{"compound": "PbTiF6", "space_group": "Fm-3m, no. 225", "system": "+3% uniaxial deformation along [001]", "method": "DFT (PBEsol)", "low-frequency dielectric constant": 19.1}
{"compound": "PbSi5", "space_group": "C2/m, no. 12", "system": "ε_biax = +2.4% in the (001) plane, all other strains zero", "method": "HSE06 hybrid DFT", "theoretical Eg [eV]": 0.65}
{"compound": "hafnon (hafnium silicate)", "method": "HSE06 hybrid DFT", "theoretical Eg [eV]": 7.23, "experiment": "HfSiO4 (amorphous): band gap = 6.0 eV"}
{"compound": "Sc2NiPtSb2", "space_group": "P-4m2", "method": "WC", "average volume per atom [Å3/atom]": 19.9}
{"compound": "β-Y2Si2O7", "space_group": "C2/m", "method": "r²SCAN+D3(BJ)", "remark": "without LO-TO splitting", "maximum zone-center phonon frequency (no LO-TO splitting) [1/cm]": 1087}
{"compound": "Ca6TiO8", "space_group": "Fm-3m", "method": "DFT (PBEsol)", "electron band mass [m₀]": 1.30}
{"compound": "Cu2HgSnSe2STe", "space_group": "Cm, no. 8", "method": "HSE06 hybrid DFT", "remark": "doubtful", "theoretical Eg [eV]": 0.47}
{"compound": "chromium diphosphide", "space_group": "P-6m2, no. 187", "method": "r2SCAN meta-GGA", "remark": "without LO-TO splitting", "maximum zone-center phonon frequency (no LO-TO splitting) [1/cm]": 531}
{"compound": "ScRhPt2", "space_group": "P4/mmm, no. 123", "method": "DFT (PBEsol)", "electronic DOS in a window of about ±0.2 eV centered on the Fermi energy [states/eV per atom]": 0.800, "⟨vF⟩ [10⁵ m/s]": 4.323, "isotropic shear modulus μ (Hill approximation) [GPa]": 117.5, "E_VRH [GPa]": 300.1, "elastic tensor component C11 [GPa]": 337.7, "elastic tensor component C12 [GPa]": 168.6}
{"compound": "K2Li2Cd2Se3S", "space_group": "C2", "method": "PET-MAD-S 1.6 (machine-learned potential)", "remark": "without LO-TO splitting", "maximum zone-center phonon frequency (no LO-TO splitting) [1/cm]": 348}
{"compound": "SnReS3Se", "space_group": "P3m1, no. 156", "method": "r²SCAN+D3(BJ)", "average volume per atom [Å3/atom]": 20.8}
{"compound": "ordered AgBr0.75I0.25", "space_group": "Pm-3m, no. 221", "method": "PET-OMAD-S (machine-learned potential)", "average volume per atom [Å3/atom]": 23.9}
{"compound": "indium vanadate-III", "method": "BLYP", "average volume per atom [Å3/atom]": 14.9, "experiment": "volume = 13.53 Å³/atom (diffraction)"}
{"compound": "SrNbNO2", "space_group": "P4mm, no. 99", "system": "+3% [100]/[001] shear strain", "method": "r2SCAN meta-GGA", "theoretical minimum vertical band gap [eV]": 2.364, "experiment": "unstrained SrNbNO2 (alloy, I4/mcm): band gap = 1.9 eV (optical absorption edge)"}
{"compound": "Cs4BeBi2", "space_group": "R-3m, no. 166", "method": "HSE06 hybrid DFT", "unit-cell edge length a [Å]": 6.568, "c-axis length [Å]": 29.98, "ρ [g cm⁻³]": 4.264, "mean nearest-neighbour distance [Å]": 3.239, "average bond length from Cs to its 11 closest atoms [Å]": 4.296}
{"compound": "Pd3Si", "space_group": "C2/m", "method": "PET-MAD-S 1.6 (machine-learned potential)", "average volume per atom [Å3/atom]": 14.4}
{"compound": "VGa", "space_group": "Cmcm, no. 63", "system": "(001) biaxial strain, ε = +1.5%", "method": "r2SCAN meta-GGA", "longest V–neighbour distance in the first coordination sphere [Å]": 2.886, "(001) out-of-plane strain [%]": -1.523}
{"compound": "V2NiPt2Pd", "space_group": "Pmm2", "method": "r²SCAN+rVV10", "electronic DOS in a window of about ±0.4 eV centered on the Fermi energy [states/eV per atom]": 0.751}
{"compound": "Cu2GaBSe4", "space_group": "I-4", "method": "r2SCAN meta-GGA", "orientationally averaged effective hole mass (harmonic average) [m₀]": 0.423}
{"compound": "mercury selenide", "space_group": "Pnma, no. 62", "system": "(100) biaxial strain, ε = -2.25%", "method": "DFT-LDA", "average volume per atom [Å3/atom]": 24.5, "experiment": "unstrained HgSe (F-43m): volume = 28.07 Å³/atom (diffraction)"}
{"compound": "Ba2CaO3", "space_group": "C2/c", "system": "+1.2% shear strain between [001] and [010]", "method": "DFT (PBEsol)", "energy relative to the unstrained structure [meV atom⁻¹]": 0.212, "σ_shear [GPa]": 0.283}
{"compound": "Y3PdAg2", "space_group": "P-3m1, no. 164", "system": "constrained to the Y3PdZn2 lattice", "method": "HSE06 hybrid DFT", "remark": "without LO-TO splitting", "maximum zone-center phonon frequency (no LO-TO splitting) [1/cm]": 161}
{"compound": "TiZn2Si", "space_group": "P4/mmm, no. 123", "system": "(001) biaxial strain, ε = +2%", "method": "HSE06 hybrid DFT", "average volume per atom [Å3/atom]": 14.6}
{"compound": "ordered ScSb0.5As0.5", "space_group": "R-3m, no. 166", "method": "HSE06 hybrid DFT", "theoretical Eg [eV]": 0.00}
{"compound": "ordered W0.2Mo0.8", "space_group": "R-3m, no. 166", "method": "HSE06 hybrid DFT", "average volume per atom [Å3/atom]": 15.5}
{"compound": "Cs2GeP2", "space_group": "Ibam, no. 72", "system": "(100) biaxial strain, ε = -2.4%", "method": "PET-MAD-S 1.6 (machine-learned potential)", "energy relative to the unstrained structure [meV atom⁻¹]": 6.993, "mean biaxial stress (tension positive) [GPa]": -1.410}
{"compound": "ordered AgInSe1.5S0.5", "space_group": "Pm, no. 6", "method": "HISS", "ΔE_mix vs. Pmn21 AgInS2 and Pmn21 AgInSe2 [meV atom⁻¹]": -2.249}
{"compound": "NaIrTe2", "space_group": "P-3m1, no. 164", "method": "DFT (PBEsol)", "average volume per atom [Å3/atom]": 24.8}
{"compound": "La3CuGe3", "space_group": "Imm2, no. 44", "system": "(001) biaxial strain, ε = -1%", "method": "HISS", "average volume per atom [Å3/atom]": 24.6}
{"compound": "Sc4Se3SCl4", "space_group": "Fmm2, no. 42", "system": "(001) biaxial strain, ε = -1%", "method": "r²SCAN+D3(BJ)", "remark": "without LO-TO splitting", "maximum zone-center phonon frequency (no LO-TO splitting) [1/cm]": 336}
{"compound": "MgSnCl6", "space_group": "R-3", "method": "r²SCAN-L", "theoretical Eg [eV]": 2.60}
{"compound": "Zr4RuCu", "space_group": "P4/mmm, no. 123", "method": "HSE06 hybrid DFT", "theoretical Eg [eV]": 0.00}